Calculated properties

Crystal & Space group & System & Functional & Remark & Result & lab value \\
\hline
CsSrN9 & C2/c & neutral N vacancy (site 3 of 5), 44-atom cell & r²SCAN+D3(BJ) & - & computed largest energy gap near the Fermi level 3.113 eV; computed HOMO-LUMO gap 0.967 eV & - \\
tetragonal germanium disulphide (GeS$_2$) & No. 122 & Ir dopant on a Ge site (Ir$_{Ge}$), 25% Ir doping & HSE06 & - & computed largest energy gap near the Fermi level 0.768 eV; computed HOMO-LUMO gap 0.000 eV & undoped GeS2 (phase not stated): band gap 3.4 eV \\
B8 baria & - & Sc dopant on a Ba site (Sc$_{Ba}$), 1 out of 18 & PBEsol & - & computed largest energy gap near the Fermi level 2.517 eV; computed HOMO-LUMO gap 0.000 eV & undoped BaO (Fm-3m): band gap 3.8 eV \\
orthorhombic Cs1 Cu1 S4 & No. 19 & Ag dopant on a Cu site (Ag$_{Cu}$), 25% Ag doping & LDA & - & computed largest energy gap near the Fermi level 1.619 eV; computed HOMO-LUMO gap 1.619 eV & - \\
monoclinic Ca5 P8 & No. 12 & La dopant on a Ca site (La$_{Ca}$) (site 1 of 3), 1 out of 10 & vdW-DF3-opt2 & - & computed largest energy gap near the Fermi level 0.894 eV; computed HOMO-LUMO gap 0.000 eV & - \\
KAs4O6Br & P6/mmm & neutral O vacancy, 36-atom cell & LDA & - & computed largest energy gap near the Fermi level 1.908 eV; computed HOMO-LUMO gap 1.908 eV & - \\
Li3AlGa2O6 & C2/m & - & HSE06 & - & computed largest energy gap near the Fermi level 6.428 eV; computed HOMO-LUMO gap 6.428 eV & - \\
monoclinic ordered Ga$_{0.375}$Al$_{0.625}$As & No. 8 & neutral Al vacancy (V$_{Al}$) (site 4 of 4), 32-atom host supercell & r²SCAN & doubtful: the moment doesn't fit the electron count, so bands are partly filled on this k-mesh & computed largest energy gap near the Fermi level 1.021 eV; computed HOMO-LUMO gap 0.000 eV & - \\
hexagonal silver aluminium oxide (AgAlO$_2$) & No. 194 & Co dopant on an Al site (Co$_{Al}$), 1 out of 8 & r²SCAN+rVV10 & - & computed largest energy gap near the Fermi level 1.666 eV; computed HOMO-LUMO gap 1.666 eV & undoped AgAlO2 (β, cristobalite type): band gap 2.83 eV \\
rock-salt strontium monoxide & - & Ca dopant on a Sr site (Ca$_{Sr}$), 1 out of 16 & evGW0@r²SCAN & - & computed largest energy gap near the Fermi level 5.045 eV; computed HOMO-LUMO gap 5.045 eV & undoped SrO (Fm-3m): band gap 5.8 eV \\
trigonal Ba1 Ga4 O8 Sr1 & No. 162 & neutral native Ba interstitial (Ba$_{i}$), 42-atom host supercell & r²SCAN & - & computed largest energy gap near the Fermi level 3.229 eV; computed HOMO-LUMO gap 0.000 eV & - \\
monoclinic S2 Se1 Te3 Zn6 & No. 8 & neutral Te vacancy (V$_{Te}$) (site 3 of 3), 36-atom host supercell & DD-PBE0+SOC & - & computed largest energy gap near the Fermi level 1.756 eV; computed HOMO-LUMO gap 1.756 eV & - \\
Sn3Ge2SiN8 & Cm & neutral Ge-on-Sn antisite (4-fold site), 28-atom cell & LDA & - & computed largest energy gap near the Fermi level 0.685 eV; computed HOMO-LUMO gap 0.685 eV & - \\
orthorhombic I4 Li2 Mg1 & No. 65 & Se dopant on an I site (Se$_{I}$) (5-fold site), 1 out of 16 & HSE06 & - & computed largest energy gap near the Fermi level 2.803 eV; computed HOMO-LUMO gap 1.389 eV; net magnetic moment of the simulation cell (spin only) 1 Bohr magnetons; max. atomic spin moment m$_s$ 0.599 Bohr magnetons & - \\
monoclinic In4 N8 Sc1 Y3 & No. 8 & Cd dopant on an In site (Cd$_{In}$) (site 3 of 4), 1 out of 8 & PBE0 & - & computed largest energy gap near the Fermi level 1.451 eV; net magnetic moment of the simulation cell (spin only) 1 Bohr magnetons; max. atomic spin moment m$_s$ 0.276 Bohr magnetons & - \\
monoclinic In2 Pb1 Te4 Th1 & No. 10 & Br dopant on a Te site (Br$_{Te}$) (next to 3 In, 2 Pb and 1 Th), 1 out of 16 & HSE06 & doubtful: a hybrid seldom loses a moment, so this one has probably kept a false state from its start & computed largest energy gap near the Fermi level 0.832 eV; computed HOMO-LUMO gap 0.000 eV; net magnetic moment of the simulation cell (spin only) 0.000 Bohr magnetons; max. atomic spin moment m$_s$ 0.000 Bohr magnetons & - \\
C$_3$NH$_5$Br & - & I dopant on a Br site (I$_{Br}$) in a sheet, 25% I doping & HSE06 & - & computed largest energy gap near the Fermi level 4.547 eV; computed HOMO-LUMO gap 4.547 eV & - \\
CdZn2S3 & Cm & - & HSE06 & - & computed largest energy gap near the Fermi level 2.762 eV; computed HOMO-LUMO gap 2.762 eV & - \\
VNCl4 & P-1 & Si substituting for N, 1 in 6 & optB88-vdW & doubtful & computed largest energy gap near the Fermi level 0.739 eV & - \\
cubic aluminium nitride & No. 216 & - & HSE06 & - & computed largest energy gap near the Fermi level 4.552 eV; computed HOMO-LUMO gap 4.552 eV & band gap 5.34 eV (zincblende) \\
rhombohedral In1 O6 Y3 & No. 148 & - & B3LYP & - & computed largest energy gap near the Fermi level 5.444 eV; computed HOMO-LUMO gap 5.444 eV & Y1.5In0.5O3 (alloy, Ia-3): band gap 4.7 eV (film, UV-vis transmission) \\
Ruddlesden-Popper dibarium stannate & - & - & revPBE0 & - & computed largest energy gap near the Fermi level 5.061 eV; computed HOMO-LUMO gap 5.061 eV & - \\
monoclinic Al1 O8 Sc1 Ta2 & No. 10 & neutral O vacancy (V$_{O}$) (next to 1 Al and 2 Ta), 24-atom host supercell & HISS & - & computed largest energy gap near the Fermi level 3.155 eV; computed HOMO-LUMO gap 1.314 eV & - \\
orthorhombic discandium trisulfide (Sc$_2$S$_3$) & No. 70 & La dopant on a Sc site (La$_{Sc}$) (site 2 of 2), 6.25% La doping & vdW-DF3-opt1 & - & computed largest energy gap near the Fermi level 0.952 eV; computed HOMO-LUMO gap 0.952 eV & undoped Sc2S3 (Fddd): band gap 2.78 eV \\
orthorhombic Ba1 Ca1 Cd1 Sb2 & No. 36 & neutral native Cd interstitial (Cd$_{i}$), 30-atom host supercell & HLE17 & - & computed largest energy gap near the Fermi level 0.366 eV; computed HOMO-LUMO gap 0.366 eV & - \\
monoclinic Ge1 Na2 S3 & No. 14 & O dopant on a S site (O$_{S}$) (5-fold site), 1 out of 12 & HSE06 & - & computed largest energy gap near the Fermi level 3.653 eV; computed HOMO-LUMO gap 3.653 eV & - \\
monoclinic ordered Hf$_{0.25}$Zr$_{0.75}$O$_2$ & No. 8 & neutral O vacancy (V$_{O}$) (site 5 of 8), 36-atom host supercell & HSE06 & - & computed largest energy gap near the Fermi level 3.731 eV; computed HOMO-LUMO gap 1.926 eV & - \\
trigonal Al1 In4 N6 Sc1 & No. 156 & Sn dopant on an In site (Sn$_{In}$) (site 3 of 4), 1 out of 16 & r²SCAN+D3(BJ) & - & computed largest energy gap near the Fermi level 0.930 eV; computed HOMO-LUMO gap 0.000 eV & - \\
Ca2VO3 & Immm & Cl substituting for O (site 1 of 2), 1 in 24 & AM05 & doubtful & computed largest energy gap near the Fermi level 0.458 eV & - \\
monoclinic Ag1 Mn1 O2 & No. 12 & neutral O vacancy (V$_{O}$), 36-atom host supercell & PBE0-1/3 & not the ground state & computed largest energy gap near the Fermi level 2.120 eV; computed HOMO-LUMO gap 2.120 eV; net magnetic moment of the simulation cell (spin only) 36 Bohr magnetons; max. atomic spin moment m$_s$ 3.986 Bohr magnetons & undoped Ag1 Mn1 O2 (C2/m): band gap 1.43 eV (powder, indirect optical transition) \\
β-Si3N4 & P63/m & Zn substituting for Si, 1 in 12 & PBEsol & - & computed largest energy gap near the Fermi level 4.099 eV; computed HOMO-LUMO gap 0.000 eV & undoped Si3N4 (amorphous): band gap 5.0 eV (stoichiometric) \\
triclinic As2 Ba2 Mn1 O8 & No. 2 & neutral O vacancy (V$_{O}$) (site 2 of 4), 26-atom host supercell & TASK & - & computed largest energy gap near the Fermi level 3.660 eV; computed HOMO-LUMO gap 3.660 eV & - \\